First-principles data

ruthenia (RuO₂) (#136) by DFT (r2SCAN) → DOS within ~0.2 eV of E_F 0.485 states/eV per atom, ħω_p (directional average) 3.402 eV, intraband plasma frequency ω_p (E ∥ ab) 3.458 eV, Drude plasma frequency for light polarized along c 3.287 eV, direction-averaged ρλ 14.40 10⁻¹⁶ Ω m², ρλ perpendicular to the c-axis 13.91 10⁻¹⁶ Ω m²; vs experiment: plasma energy 5.22 eV (Drude term of Drude-Lorentz fit, bulk), plasma energy 3.16 eV (in the basal plane, for light polarised along a, at 10 K and at room temperature, from optical reflectivity, on a single crystal)
beta-cristobalite silicon(IV) oxide (#122) by PBE0@PBE → calculated smallest valence-to-conduction band gap at the same k-point 8.493 eV; vs experiment: SiO2 (P42/mnm): optical gap 8.75 eV (single crystal, 290 K, optical absorption threshold)
AlGaP2 (P-4m2) by DFT (PBEsol) → K_0 86 GPa
Ca3NSb (Pm-3m) by vdW-DF-cx → formation enthalpy -1.38 eV per atom
ordered ZnS₀.₅Te₀.₅ (#160), +0.75% biaxial strain parallel to (0001) by Stillinger-Weber (force field) → atomic volume 24.5 Å³/atom
Ca2N (R-3m), at 3 GPa by DFT (PBEsol) → length of lattice vector a 3.494 Å, c 18.30 Å, D_calc 2.425 g/cm³, mean nearest-neighbour (NN) spacing 2.370 Å, minimum first-shell distance around Ca 2.370 Å, maximum distance from Ca to its first-shell neighbors 2.370 Å; vs experiment: Ca2N (R-3m) at ambient pressure: a = 3.62 Å
Al₂NP (#160), -2.4% biaxial strain parallel to (0001) by HSEsol (remark: doubtful: the step to a band edge, which was taken from another method's bands, may not hold here) → calculated band gap 0.00 eV
c-boron monoarsenide, +1.6% biaxial strain parallel to (111) by GW (G0W0@PBE) → calculated smallest valence-to-conduction band gap at the same k-point 3.877 eV; vs experiment: unstrained BAs (zinc blende, F-43m): smallest direct gap 4.12 eV (300 K, spectroscopic ellipsometry)